Computed values

| compound | symmetry | method | bulk modulus K [GPa] | experimental value |
|---|---|---|---|---|
| NbMnAs | Pnma | PBE | 170 | - |
| TiCoGeH | P4/nmm | r²SCAN | 164 | - |
| ZrO2 | Pbcn | PBE | 157 | ZrO2 (phase not stated): bulk modulus = 212 GPa |
| Zr5Os4Cu | P4/nmm | r²SCAN | 198 | - |
| EuNiAs | P63/mmc | r²SCAN | 83 | - |
| Li2CeAs2 | P-3m1 | r²SCAN | 52 | - |
| LuNiGe | Pnma | r²SCAN | 125 | - |
| TaP | P-6m2 | PBE | 202 | TaP (I41md): bulk modulus = 225 GPa (synchrotron XRD in a diamond anvil cell) |
| MnO2 | Pbcn | r2SCAN+U | 229 | MnO2 (phase not stated): bulk modulus = 340 GPa (polycrystal, adiabatic, Birch-Murnaghan fit, initial density 4.31 g/cm3, shock-wave Hugoniot) |
| Ti3Sn | Cmcm | r²SCAN | 125 | - |
| beta-K2Hg3Ge2S8 | - | r2SCAN+rVV10 | 25 | - |
| NaVN2 | R-3m | r²SCAN | 159 | - |
| TlBaBiSnTe5 | Cmc21 | r2SCAN+rVV10 | 27 | - |
| NaBeAsO4 | R-3m | r2SCAN+rVV10 | 83 | - |
| GdRh2S | P4mm | r²SCAN | 127 | - |
| LaMgPd | P-62m | r²SCAN | 63 | - |
| MgMn(BO3)2 | R-3 | r2SCAN+U | 162 | - |
| TlCrTe2 | P-3m1 | r2SCAN+rVV10 | 44 | - |
| Rb3LuBr6 | P21/c | r2SCAN+rVV10 | 15 | - |
| Na2RuF6 | P-31m | r²SCAN | 49 | - |
| Ba3Bi2O7 | I4/mmm | r²SCAN | 104 | - |
| Ca2AlSbO6 | Fm-3m | PBE | 162 | - |
| Ra3Ba5Pb4 | Pm | r2SCAN+rVV10 | 20 | - |
| ZrPd3Cd2 | P-3m1 | r²SCAN | 132 | - |